Simulation summary

- gold oxide AuO2 in #63: r²SCAN+rVV10 ΔE_f 0.21 eV per atom
- intermetallic Hf3Ta2Ga3 in #193: PBE electronic DOS in a window of about ±0.4 eV centered on the Fermi energy 0.486 states/eV per atom
- ordered Ni3Ge0.5Si0.5 in #123, +2% uniaxial strain along [001]: PBE cell length a 3.520 angstrom, unit-cell parameter c 7.228 angstrom, theoretical density 8.397 g/cm³, average nearest-neighbour interatomic distance 2.486 angstrom, minimum first-shell distance around Si 2.485 angstrom, distance from silicon to the furthest atom in its first coordination sphere 2.489 angstrom
- cadmium mercury selenide Cd5HgSe6 in #8, +1.2% uniaxial strain along [100]: PBEsol calculated E_gap 0.21 eV
- strontium chromium platinum oxide Sr6Cr5PtO18 in #156: PBE+U net magnetization 0.06 μB per atom
- Rb2KMnF7 in P4/mbm: PBE+U largest atomic spin magnetic moment 2.970 μB
- Ge2Bi2Te5 in #8: PBE minimum first-shell distance around Ge 2.746 angstrom, distance from germanium to the furthest atom in its first coordination sphere 3.428 angstrom
- In4C2Sn in R3m: r²SCAN+rVV10 electronic DOS in a window of about ±0.2 eV centered on the Fermi energy 0.278 states/eV per atom
- niobium nickel arsenide Nb5Ni4As4 in #87: PBE average volume per atom 14.8 A^3/atom
- iridium platinum nickel silicide IrPtNi2Si4 in #6, +0.5% uniaxial strain along [001]: r2SCAN average volume per atom 13.4 A^3/atom
- ordered GaP0.4As0.4Sb0.2 in #160: PBE cell length a 4.062 angstrom, unit-cell parameter c 49.86 angstrom, theoretical density 4.770 g/cm³, average nearest-neighbour interatomic distance 2.448 angstrom, minimum first-shell distance around Sb 2.580 angstrom, distance from antimony to the furthest atom in its first coordination sphere 2.683 angstrom
- rutile WO2 in #136: PBEsol lowest q = 0 optical phonon frequency ν_opt (minus sign if imaginary) 137.2 1/cm
- ordered CuS0.5Se0.5 in #156, at 20 GPa: r²SCAN+D3(BJ) calculated E_gap 0.00 eV
- SnBiSbTe4, freestanding sheet: r2SCAN (remark: doubtful) ionization energy 4.87 eV
- GeSb2Te4, freestanding sheet: revPBE (remark: doubtful) conduction band minimum below the vacuum level 4.80 eV
- titanium molybdenum chromium nitride TiMo4Cr3N8 in #156: MACE-MPA-0 (machine-learned potential) average volume per atom 9.4 A^3/atom
- scandium niobium oxide ScNbO4 in #115: r2SCAN directional harmonic mean hole mass ⟨1/m_h*⟩⁻¹ 1.323 m_0
- ordered Hf0.5Ti1.5CN in #25, -1.5% uniaxial strain along [010]: r2SCAN electronic DOS in a window of about ±0.2 eV centered on the Fermi energy 0.252 states/eV per atom
- TiWO5 in Amm2, +1.5% biaxial strain in the (010) plane: LDA (remark: doubtful: the cell's symmetry or starting geometry may have kept it from a lower structure) electronic DOS in a window of about ±0.2 eV centered on the Fermi energy 0.092 states/eV per atom
- ordered Ta0.5Nb0.5TiSi2 in #47, at 2.5 GPa: r2SCAN cell length a 3.552 angstrom, unit-cell edge length b 4.493 angstrom, unit-cell parameter c 7.483 angstrom, theoretical density 6.702 g/cm³, average nearest-neighbour interatomic distance 2.562 angstrom, average distance from the Ta site to its 12 nearest neighbors 2.811 angstrom
- ScGe2GaSe5 in P3m1: rVV10 theoretical density 5.074 g/cm³, average nearest-neighbour interatomic distance 2.711 angstrom, cell length a 3.943 angstrom, unit-cell parameter c 15.92 angstrom, first-shell ⟨d⟩ at the Se site 2.758 angstrom
- S in #152, +2.4% biaxial strain in the (11-20) plane, other dimensions held: PET-OMat-S+D3(BJ) (machine-learned potential) lowest q = 0 optical phonon frequency ν_opt (minus sign if imaginary) 119.5 1/cm
- Pb3HgSTe3 in #156: PET-OMat-S (machine-learned potential) lowest q = 0 optical phonon frequency ν_opt (minus sign if imaginary) 16.11 1/cm
- Li2ZrTeO6 in #146: SevenNet-l3i5 (machine-learned potential) ΔE_f -2.08 eV per atom
- GeSb2Se4 in I-4m2: SevenNet-0 (machine-learned potential) average volume per atom 27.1 A^3/atom
- intermetallic Ru5Rh in #12: r²SCAN+rVV10 calculated E_gap 0.00 eV
- intermetallic TaPd3 in #221: PET-OMat-S (machine-learned potential) bulk modulus K 198 GPa
- ordered CdSe0.5Te0.5 in #156: LDA bulk modulus K 52 GPa
- tin oxide SnO2 in #227: PBE average volume per atom 29.7 A^3/atom; vs measured: SnO2 (P42/mnm): volume 11.91 Å³/atom (diffraction)
- ordered In1.5Al0.5O3 in #8, on the lattice of Ga3AlO6: PBEsol average nearest-neighbour interatomic distance 1.930 angstrom, first-shell ⟨d⟩ at the In site 2.068 angstrom
- NaCl-type SnSb, +0.5% uniaxial strain along [001]: r2SCAN average volume per atom 29.0 A^3/atom; vs measured: unstrained SnSb (Fm-3m): volume 28.79 Å³/atom (diffraction)
- C, freestanding sheet, -1% uniaxial strain in its plane, at right angles to a shortest lattice vector: PBEsol (remark: doubtful) vacuum work function 4.27 eV